Simulation summary

Task: estimate the vdW-DF2 result for GeNbTi [I4/mmm, no. 139].
Answer: calculated band gap 0.00 eV

Q: What does HSE12+SOC give for Au2Pt [I4/mmm, no. 139]?
A: The calculated band gap is 0.00 eV.

Q: What does HSE06 give for HgMgS5Zn3 [R3m, no. 160]?
A: The calculated band gap is 2.00 eV.

Task: estimate the r2SCAN result for Cu2ZnHfS4 [I-42m] (+1.6% biaxial strain in the (001) plane, other dimensions held).
Answer: calculated band gap 1.41 eV

Q: What does HSE06 give for C2VW [Pmm2, no. 25]?
A: The calculated band gap is 0.00 eV.

Task: estimate the r2SCAN result for AuPtSi4Sr2Zn2 [C222, no. 21].
Answer: calculated band gap 0.00 eV

Task: estimate the HSE06 result for O6PdY2Zn [R-3, no. 148].
Answer: calculated band gap 3.40 eV

Q: What does r2SCAN+rVV10 give for HfMoNiSi2 [I-4m2, no. 119] (cell parameters taken from HfCoNiSi2)?
A: The calculated band gap is 0.00 eV.

Q: What does PBEsol give for CoGe3Ni2 [P4/mmm, no. 123]?
A: The calculated band gap is 0.00 eV.

Task: estimate the B3LYP result for ordered Ga0.5Al0.5N [R3m, no. 160] (+1% biaxial strain parallel to (0001)).
Answer: calculated band gap 4.38 eV

Task: estimate the HISS result for LaPdRhY [Amm2, no. 38] (cell parameters taken from LaYRhNi).
Answer: calculated band gap 0.00 eV

In the lab, GaSb (F-43m) shows a band gap of 0.7 eV (cubic, 300 K).
Q: What does HSE06 give for zinc-blende GaSb?
A: The calculated band gap is 0.83 eV.

Q: What does HSE06 give for AlB7Zr4 [P-6m2, no. 187]?
A: The calculated band gap is 0.00 eV.

Task: estimate the HSE06 result for Ir2O6Sr [P-31m, no. 162].
Answer: calculated band gap 0.00 eV

Q: What does DD-r2SCANH give for AlB3N4 [P-4m2, no. 115] (under 12 GPa)?
A: The calculated band gap is 5.52 eV.

Q: What does HSE06 give for MgSbSe2I [C2/m]?
A: The calculated band gap is 1.91 eV.

Experiment gives CdGa2O4 (Fd-3m) a band gap of 3.5 eV (powder, diffuse reflectance).
Q: What does PBEsol+D3(BJ) give for CdGa2O4 [Imma]?
A: The calculated band gap is 0.66 eV.

Q: What does HSE12 give for TiNH [F-43m]?
A: The calculated band gap is 1.60 eV.

Q: What does rVV10 give for AlGaMg3Se6 [R3m, no. 160] (remark: doubtful: the gap is so narrow that the bands may be crossed or inverted)?
A: The calculated band gap is 0.07 eV.

Q: What does evGW@r2SCAN give for AlAs4Ga2In [I-4, no. 82]?
A: The calculated band gap is 1.68 eV.

Q: What does r2SCAN-L give for NbO9TiW [P3m1, no. 156]?
A: The calculated band gap is 0.00 eV.

Task: estimate the HSE06 result for AsMg2PSr [P3m1, no. 156] (periodic 1/1 multilayer).
Answer: calculated band gap 2.00 eV

Task: estimate the RS-DDH result for MgGa2Te3Se [P1].
Answer: calculated band gap 2.31 eV

Q: What does HSE06 give for BaCa2Pb3S6 [C2/m, no. 12]?
A: The calculated band gap is 2.33 eV.

Q: What does rVV10 give for ordered ZnSe0.75Te0.25 [Pmm2, no. 25]?
A: The calculated band gap is 0.88 eV.

Q: What does DD-RSH-CAM give for BI3 [P6_3/m, no. 176] (under 8 GPa)?
A: The calculated band gap is 2.93 eV.

Experiment gives SnS2 (P-3m1) a band gap of 2.2 eV (n-type).
Task: estimate the HSE06+D3 result for 2H-SnS2 [P-3m1] (+0.75% shear strain between [0001] and [11-20]).
Answer: calculated band gap 2.48 eV

Task: estimate the HSE06 result for Al7AsN2P4 [R3m, no. 160].
Answer: calculated band gap 0.45 eV

Q: What does r2SCANh give for chalcopyrite BeN2Si (+1% biaxial strain parallel to (110))?
A: The calculated band gap is 4.93 eV.

Task: estimate the WC result for Al2NOSc6 [Fm-3m, no. 225].
Answer: calculated band gap 0.00 eV

Task: estimate the HSE06 result for TiNb3B4 [Pmm2].
Answer: calculated band gap 0.00 eV

Task: estimate the LAK result for As2Ga3N2Sb [P3m1, no. 156].
Answer: calculated band gap 0.00 eV